DFT results

LiNiNbO4 (P4322)
functional: r²SCAN
largest single-site spin moment (m_max): 1.680 μ_B

AuCuSn8 (C222), +1% uniaxial strain along [100]
functional: GGA-PBEsol
distance from Au to its farthest first-shell neighbor: 2.905 Å
⟨ε_⊥⟩: -0.369 %

LaIn2SiGe (I4mm)
functional: GGA-PBEsol
V/N: 23.4 Å^3/atom

NaSb (sodium antimonide) (P4/mmm)
functional: GGA-PBEsol
V/N: 25.6 Å^3/atom
measured: NaSb (P21/c): volume 29.80 Å³/atom (diffraction)

MgIn3 intermetallic (Pm-3m)
functional: GGA-PBEsol
Poisson's ratio (Voigt–Reuss–Hill average): 0.404
v_L (polycrystal): 3.050 km s⁻¹
S-wave velocity of the polycrystalline material: 1.222 km s⁻¹
Debye temperature from elastic constants: 143.8 K

Cs2AgInCl6 (Fm-3m), on the lattice of Cs2AgInBr6
functional: r²SCAN
average nearest-neighbor distance ⟨d_NN⟩: 2.891 Å
⟨d_NN⟩ (Cl site, 2-fold coordination): 2.766 Å

Co2PtAl intermetallic (Pmmm), biaxially strained by +0.8% in the (100) plane
functional: EAM (force field)
E_strain: 1.274 meV/atom
average in-plane stress (σ_xx + σ_yy)/2 (tensile > 0): 1.933 GPa

Cr3FeO6 (chromium iron oxide) (R3), biaxially strained by -3% in the (0001) plane
functional: PBEsol+U
magnetic moment per atom: 0.20 Bohr magnetons per atom

Pt2RuNiSi4 (platinum ruthenium nickel silicide) (Pm), at a pressure of 12 GPa
functional: GGA-PBE
V/N: 13.4 Å^3/atom

Pb2ScNbO6 (P4/mmm)
functional: BLYP
remark: doubtful: it includes the strain energy of another functional's geometry
heat of formation: -2.34 eV per atom

Zr2Rh2BiSb (zirconium rhodium bismuth antimonide) (R3m), [0001] axis strained uniaxially by +0.5%
functional: GGA-PBE
V/N: 21.7 Å^3/atom

ordered Mg0.5Cd0.5GaAlO4 (Imm2), [100] axis strained uniaxially by +1%
functional: CHGNet 0.3.0 (machine-learned potential)
V/N: 10.9 Å^3/atom

PdNi3Ge2Si2 (Pm)
functional: GGA-PBEsol
remark: doubtful: it includes the strain energy of another functional's geometry
heat of formation: -0.46 eV per atom

HfNiGe2 (hafnium nickel germanide) (Pmn21), [001] axis strained by +2.4%, remaining dimensions unchanged
functional: GGA-PBEsol
average nearest-neighbor distance ⟨d_NN⟩: 2.472 Å
minimum first-shell distance around Hf: 2.711 Å
distance from Hf to its farthest first-shell neighbor: 3.115 Å

Fe2Co3Pt3 intermetallic (P-4m2), biaxially strained by +1.6% in the (001) plane
functional: GGA-PBE
ε_⊥ (normal to the (001) plane): -1.874 %

PdNi3 intermetallic (C2/m)
functional: MEAM (force field)
lowest zone-center optical phonon frequency (negative if imaginary): 132.1 cm-1

tin monoxide, 2D slab, under an in-plane biaxial strain of -1%
functional: GGA-PBEsol
lowest zone-center optical phonon frequency (negative if imaginary): 107.0 cm-1

sodium lutetium sulfide (R-3m)
functional: optB88-vdW
remark: without LO-TO splitting
maximum zone-center phonon frequency (no LO-TO splitting): 284 cm-1

FeCoPd intermetallic (I4mm)
functional: GGA-PBE
ρ: 9.435 g/cm³
average nearest-neighbor distance ⟨d_NN⟩: 2.490 Å
cell length a: 2.812 Å
cell length c: 9.846 Å
⟨d_NN⟩ (Pd site, 12-fold coordination): 2.721 Å

La2Ni2GaAs (lanthanum nickel gallium arsenide) (Imm2), biaxially strained by +0.5% in the (001) plane
functional: GGA-PBEsol
V/N: 20.4 Å^3/atom

2H-AlCuO2
functional: GGA-PBE
calculated band-gap energy: 1.82 eV

Al6PAs5 (Cm)
functional: GGA-PBEsol
v_L (polycrystal): 6.062 km s⁻¹
S-wave velocity of the polycrystalline material: 3.405 km s⁻¹
Debye temperature from elastic constants: 400.0 K

dolomite-type SrB2SnO6 (R-3)
functional: HSEsol
calculated lowest direct band-gap energy E_dir: 5.763 eV

Mo2Ni (Fm-3m)
functional: PET-OMat-S (machine-learned potential)
remark: without LO-TO splitting
maximum zone-center phonon frequency (no LO-TO splitting): 194 cm-1